{"formula": "wurtzite ZnS", "sg": "P63mc", "xc": "LDA", "directional harmonic mean hole mass ⟨1/m_h*⟩⁻¹ [m0]": 0.455, "observed": "hole mass 0.49 m_e (in the basal plane, top)"}
{"formula": "ScGe₂SbS₅", "sg": "P3m1, no. 156", "xc": "PBE", "directional harmonic mean hole mass ⟨1/m_h*⟩⁻¹ [m0]": 1.249}
{"formula": "GeSiO₄", "sg": "P2₁, no. 4", "case": "+1.6% uniaxial strain along [001]", "xc": "mBJ", "remark": "doubtful", "directional harmonic mean hole mass ⟨1/m_h*⟩⁻¹ [m0]": 3.734}
{"formula": "LuGa₂AlO₆", "sg": "Cm, no. 8", "xc": "PBE", "remark": "doubtful", "directional harmonic mean hole mass ⟨1/m_h*⟩⁻¹ [m0]": 2.857}